First-principles data

When WPt2Co [Cmmm] is calculated with optB88-vdW, the mean density of states in a window of roughly ±0.4 eV centred on E$_{F}$ is 1.073 states/eV per atom, the spin polarisation near the Fermi level is -49.39 % and the largest atomic spin magnetic moment is 1.866 μ_B.
We ran DFT-LDA on ordered Sc$_{0.25}$Ga$_{0.25}$Al$_{0.5}$N [P$\bar{4}$2m] and found that its electron effective mass is 0.33 m_e.
We ran DFT (r2SCAN) on Hg$_{3}$Zn$_{4}$Se$_{7}$ (mercury zinc selenide) [R3] and found that its orientationally averaged effective hole mass (harmonic average) is 0.155 m_e.
We ran PET-OMat-S (machine-learned potential) on Heusler MnFe$_{2}$Si (uniaxial strain ∥ [001]: +1.5%) (remark: without LO-TO splitting) and found that its maximum zone-center phonon frequency (no LO-TO splitting) is 338 cm⁻¹.
When CuGeSiP$_{3}$ [Cm] is calculated with PET-OMAD-S (machine-learned potential), the softest optical mode frequency at q = 0 (negative if unstable) is 88.61 cm⁻¹, the average κ$_{L}$ at 300 K is 22.03 W/(m·K) and the isotopically pure lattice thermal conductivity κ$_{pure}$ at 300 K, averaged over x, y and z is 22.64 W/(m·K).
We ran DFT (PBEsol) on the V-W compound V$_{3}$W$_{5}$ [Im$\bar{3}$m] and found that its mean density of states in a window of roughly ±0.2 eV centred on E$_{F}$ is 0.533 states/eV per atom, its G$_{H}$ is 108.2 GPa, its polycrystalline Young's modulus (Hill) is 287.7 GPa, its c$_{11}$ is 455.5 GPa, its c$_{12}$ is 193.2 GPa and its c$_{44}$ is 95.19 GPa.
When BeSnSb$_{2}$ (beryllium tin antimonide) [I$\bar{4}$2d] is calculated with DFT (r2SCAN), the E$_{f}$ is 0.0 eV atom⁻¹.
Measurements on unstrained ScVO4 (I41/amd) find a highest zone-centre phonon of 914.2 cm⁻¹ (powder, Raman). When ScVO$_{4}$ (scandium vanadium oxide) [I4$_{1}$/amd] (lattice fixed to that of DyVO$_{4}$) is calculated with MACE-MPA-0 (machine-learned potential) (remark: without LO-TO splitting), the maximum zone-center phonon frequency (no LO-TO splitting) is 817 cm⁻¹.
In the lab, SrHfO3 (Pnma) shows a band gap of 6.1 eV (film, spectroscopic ellipsometry). We ran SOGGA11-X on SrHfO$_{3}$ (strontium hafnium oxide) [R$\bar{3}$c] and found that its theoretical lowest direct band-gap energy E$_{dir}$ is 7.966 eV.
When Cu3InAl2 [P4/mmm] is calculated with hybrid DFT (HSE06), the mean density of states in a window of roughly ±0.2 eV centred on E$_{F}$ is 0.224 states/eV per atom.
When CaCdZnTe2Se [C2] is calculated with DFT (r2SCAN), the theoretical energy gap is 1.6 eV.
We ran hybrid DFT (HSE06) on the La-Ag compound La$_{5}$Ag [P4/mmm] (biaxial ε$_{∥}$ = +2%, (110) plane) and found that its theoretical energy gap is 0.0 eV.